{"compound": "RuSbAs", "space_group": "P21/c", "method": "DFT-r2SCAN", "formation energy from the elements [eV per atom]": -0.35}
{"compound": "hexagonal Hf5NiSb3", "space_group": "P63/mcm, No. 193", "method": "DFT-r2SCAN", "modulus of rigidity [GPa]": 66, "tensile modulus [GPa]": 170}
{"compound": "hexagonal Hf2TaAlC2", "space_group": "P63/mmc, No. 194", "method": "DFT-r2SCAN", "bulk modulus B0 [GPa]": 181}
{"compound": "SrPtO3", "space_group": "Cmcm", "method": "DFT-r2SCAN", "magnetic moment per atom [Bohr magnetons per atom]": 0.00}
{"compound": "tetragonal CsHf6Si10Te2", "space_group": "P-4m2, No. 115", "method": "DFT-r2SCAN", "ρ [g cm⁻³]": 7.87, "formation energy ΔEcp relative to the most competing phases [meV per atom]": 46, "E_coh [eV per atom]": 5.40, "N(EF) [per eV per atom]": 0.21}
{"compound": "BiO2", "space_group": "P21/c", "method": "DFT-r2SCAN", "ρ [g cm⁻³]": 9.00, "formation energy ΔEcp relative to the most competing phases [meV per atom]": 17, "E_coh [eV per atom]": 3.74}
{"compound": "GdAlO3", "space_group": "Ia-3", "observed": "GdAlO3 (Pnma): volume 10.38 Å³/atom (295 K, diffraction)", "method": "DFT-r2SCAN", "atomic volume [A^3/atom]": 12.0}
{"compound": "orthorhombic Hf2TiO6(100) slab", "space_group": "Pbca, No. 61", "method": "DFT-r2SCAN", "surface energy [J m-2]": 1.41}
{"compound": "CsMgAs", "space_group": "P4/nmm", "method": "optB86b-vdW", "formation energy from the elements [eV per atom]": -0.75}
{"compound": "trigonal GeSi", "space_group": "P-3m1, No. 164", "observed": "Si0.5Ge0.5 (alloy, amorphous): optical gap 1.45 eV (film, hydrogenated a-Si,Ge:H, about 50 at.% Ge, glow discharge, Tauc plot)", "method": "DFT-HSE06", "theoretical minimum direct band gap [eV]": 0.76, "theoretical Eg (with SOC) [eV]": 0.65}
{"compound": "orthorhombic Sm4Re3Al5", "space_group": "Amm2, No. 38", "method": "DFT-r2SCAN", "remark": "4f moments left out", "magnetic moment per atom [Bohr magnetons per atom]": 0.00}
{"compound": "monoclinic Mg3WN4", "space_group": "Cm, No. 8", "method": "DFT-HSE06", "atomic volume [A^3/atom]": 12.9}
{"compound": "K12Cd6Te11", "space_group": "Cm", "method": "a fit to the RPA's screening (on r2SCAN's bands)", "range-separation parameter μ [Å⁻¹]": 1.09}
{"compound": "MgGa2Te4", "space_group": "Pc", "method": "the study of doping limits (r2SCAN, against HSE06's band edges)", "p-type Fermi-level pinning energy above the valence-band maximum [eV]": 0.58, "E_CBM − E_pin for n-type doping [eV]": 0.79, "lower of the n-type and p-type doping limits [eV]": 0.58}
{"compound": "hexagonal CsW3Te3(12-30) slab", "space_group": "P63/m, No. 176", "method": "r2SCAN+rVV10", "workfunction [eV]": 3.23}
{"compound": "CaCu5-type YCu5(11-21) slab", "method": "DFT-r2SCAN", "surface energy [J m-2]": 1.53}